DFT results

Within PET-MAD-S 1.6 (machine-learned potential), tetragonal PbTiO3 is found to have a volume of 13.1 Å³/atom. Measurements on it find a volume of 12.68 Å³/atom (298 K, diffraction).
In2Ga3N5 [R3m] was studied in MACE-MPA-0 (machine-learned potential), where its C44 equals 50.54 GPa, its ν_VRH equals 0.283, its empirical Vickers hardness estimate equals 9.627 GPa, its longitudinal acoustic velocity (polycrystalline average) equals 5.778 km/s, its vt (polycrystal) equals 3.179 km/s and its Debye temperature ΘD from the average sound velocity equals 444.2 K.
CuAl3 [P4/mmm] was studied in r²SCAN, where its longitudinal acoustic velocity (polycrystalline average) equals 6.747 km/s, its vt (polycrystal) equals 3.846 km/s and its Debye temperature ΘD from the average sound velocity equals 520.6 K.
wurtzite MgO [P63mc] (+3% biaxial strain in the (11-20) plane, other dimensions held) was studied in PBE0@PBE, where its calculated smallest direct gap equals 5.515 eV. Experiment gives unstrained MgO (rock-salt, Fm-3m) a band gap of 8.0 eV (approximate value).
Within GGA-PBEsol, ZrWSi2 [Pmmm] is found to have a density of states N(E) averaged over approximately EF ± 0.2 eV of 0.553 states/eV per atom and an average Fermi velocity of 5.434 10⁵ m/s.
Within HSE06+D3(BJ)-ATM, HfZrSn2S8 [Pm] is found to have a calculated smallest direct gap of 1.965 eV.
PbSnNF [Amm2] was studied in SCAN, where its hole effective mass (harmonic mean over directions) equals 0.692 m_0.
Ba2LaNbO6 [C2/m] (-3% biaxial strain in (100), no Poisson relaxation) was studied in GGA-PBEsol (remark: doubtful), where its energy difference ΔE with respect to the unstrained lattice equals 33.02 meV/atom.
TaMoC2 [P4/mmm] (under uniaxial strain of -1% in the [110] direction) was studied in GGA-PBE, where its ⟨ε⊥⟩ equals 0.180 %.
Within GGA-PBEsol, Nb2TiVSi4 [Pmm2] (ε = +2.4% along [100], all other strain components zero) is found to have a mean distance to the closest neighbouring atom of 2.577 Å, a minimum first-shell coordination distance d_min of V of 2.533 Å and a distance from V to its farthest first-shell neighbor of 2.871 Å.
InAlN2 [P3m1] was studied in GGA-PBEsol (remark: doubtful), where its mean electronic dielectric constant ε∞ equals 6.625 and its mean long-wavelength refractive index equals 2.574.
RbMnTe2 [I-4m2] (under biaxial strain of -1.5% in the (001) plane) was studied in PET-OMat-S (machine-learned potential), where its volume equals 35.1 Å³/atom.
RuCo [Pm-3m] was studied in GGA-PBE, where its magnetic moment per atom equals 0.89 Bohr magnetons per atom.
Within optB88-vdW, Au4In7Bi [Amm2] (under biaxial strain of +0.8% in the (100) plane) is found to have a density of states N(E) averaged over approximately EF ± 0.4 eV of 0.362 states/eV per atom.
CuAl2-type CrSb2 [I4/mcm] (ferromagnetic (001) sheets with alternating magnetization) was studied in rSCAN (remark: doubtful: it includes the strain energy of another functional's geometry), where its E − E(FM start) equals 399.0 meV per Cr atom.
LiNbO3-type MgSnO3 was studied in rigid-ion Morse (force field) (remark: without LO-TO splitting), where its ω_max(Γ) equals 795 cm⁻¹.
Within EAM (force field), Co5AgCu2 [Pm] is found to have a volume of 12.2 Å³/atom.
Within r²SCAN, InGa5As6 [P3m1] (under uniaxial strain of -3% in the [0001] direction) (remark: without LO-TO splitting) is found to have an ω_max(Γ) of 289 cm⁻¹.
Within rev-vdW-DF2, ZrCl3 [P63/mcm] (under biaxial strain of +0.8% in the (0001) plane) is found to have a volume of 26.9 Å³/atom. When unstrained ZrCl3 (C2/m) is measured, the volume is 40.84 Å³/atom (diffraction).
Ir11Ni [P-6m2] was studied in GGA-PBEsol, where its ΔHf equals 0.08 eV atom⁻¹.
Ba2PbSn3O9 [P4/mmm] was studied in PET-MAD-S 1.6 (machine-learned potential), where its volume equals 13.9 Å³/atom.
CuGeAlAs2 [Pmmm] was studied in LDA, where its calculated electronic band gap equals 0.00 eV.
Within PET-MAD-S 1.6 (machine-learned potential), IrSeTe [Pmn21] is found to have a softest optical mode frequency at q = 0 (negative if unstable) of 85.52 cm⁻¹.
NbWTe4 [Pmn21] (+2.4% biaxial strain in (100), no Poisson relaxation) was studied in PBE+D3(BJ), where its density of states N(E) averaged over approximately EF ± 0.4 eV equals 0.401 states/eV per atom and its half-trace of the in-plane stress tensor (compression negative) equals 2.845 GPa.